Simulation summary

formula	space group	case	functional	remark	theoretical band gap [eV]	measured
CaCrO3	-	(001)-cut slab, film thickness ~8 Å	PBEsol	not the ground state	0.0	-
orthorhombic Fe5Al6	Immm	(001) facet, t_film = 11.8 Å	PBEsol+DMFT	-	0.0	-
orthorhombic SrSnS2	Pmn21	-	WC	-	0.6	-
monoclinic LaTl5Te4	C2/m	(110) facet, t_film = 8.9 Å	HSE06	-	1.7	-
tetragonal BaMgIn3	I-4m2	-	r2SCAN+D3(BJ)	-	0.0	-
monoclinic MnCoFe6Pt2Ni6	Cm	-	PBEsol	-	0.0	-
tetragonal Cs2SnBr4I2	I4/mmm	(101) facet, t_film = 12.8 Å	HSE06	-	2.2	Cs2SnBr4I2 (alloy, Fm-3m): optical gap = 1.63 eV (film, UV-vis-NIR absorption edge)
rhombohedral Ti3Nb2Al2	R-3m	-	PBEsol	-	0.0	-
cubic YRuRhSn	F-43m	(110) facet, t_film = 9.2 Å	HSE06	-	0.0	-
Ca3PdCu	-	(010)-cut slab, ca. 8 Å thick, in the ordered crystal's own setting, outermost Ca sites occupied by La	HSE06	-	0.0	-
hexagonal Zr3Pt2AuAl3	P-62m	-	HSE06	-	0.0	-
rhombohedral Sc2SbS	R-3m	-	r2SCAN	-	0.0	-
Pt3Zn2	-	(0001)-cut slab, ~11 Å slab cut parallel to {111} of the cubic parent structure, with Ir occupying the outermost Pt sites	HSE06	-	0.0	-
CaIn2Ir4Sn4	-	(001)-cut slab, ca. 14 Å thick, in the ordered crystal's own setting, outermost Sn sites occupied by Ga	HSE06	-	0.0	-
Mg3Ga2Al	Ibam	(010) surface, 21.3 Å film	HSE06	-	0.0	-
orthorhombic MgYHgTl	Imm2	-	HSE06	-	0.0	-
orthorhombic Li2O	Pnma	(010) facet, t_film = 7.7 Å	HSE12s	-	4.0	bulk Li2O (Fm-3m): band gap = 8.0 eV (single crystal)
trigonal KBiS2	P-3m1	-	PBEsol+D3(BJ)	-	1.1	KBiS2 (R-3m): band gap = 1.55 eV (powder, diffuse reflectance)
trigonal BaInSnH	P3m1	-	r2SCAN0	-	1.6	-
tetragonal TiVC	I41md	(110) facet, t_film = 4.3 Å	mBEEF	-	0.0	-
tetragonal ScZrTaO6	P42nm	(100) facet, t_film = 9.6 Å	TM	-	3.7	-
FeCr2Se4	C2/m	(110) surface, 6.8 Å film	PBEsol	-	0.0	-
trigonal KMgSbCl6	P312	(11-20) facet, t_film = 6.7 Å	HISS	-	5.3	-
SrIr2Si2	-	(100)-cut slab, ca. 8 Å thick, in the ordered crystal's own setting, outermost Ir sites occupied by Co	HISS	-	0.0	-
orthorhombic Co3Ni	Pmmn	(001) facet, t_film = 12.8 Å	optB88-vdW	-	0.0	-
triclinic In2SiS3	P-1	atomically thin sheet, 2-layer	HISS	-	2.6	-
rhombohedral Zr2S3	R-3	(11-20) facet, t_film = 9.2 Å	r2SCAN	-	0.0	-
orthorhombic Si2CGe	Fmm2	(110) facet, t_film = 6.5 Å	HSE06	-	0.6	-
hexagonal La3IrNi2Sn3	P-62m	(10-10) facet, t_film = 19.2 Å	BEEF-vdW	-	0.0	-
hexagonal Ti4InSnC2	P-6m2	-	SG4	-	0.0	-
tetragonal BaSrCa2Sb2O	I4mm	-	MS0	-	1.0	-
Ti8N3O2	C2/m	(110) surface, 10.1 Å film	LDA	-	0.0	-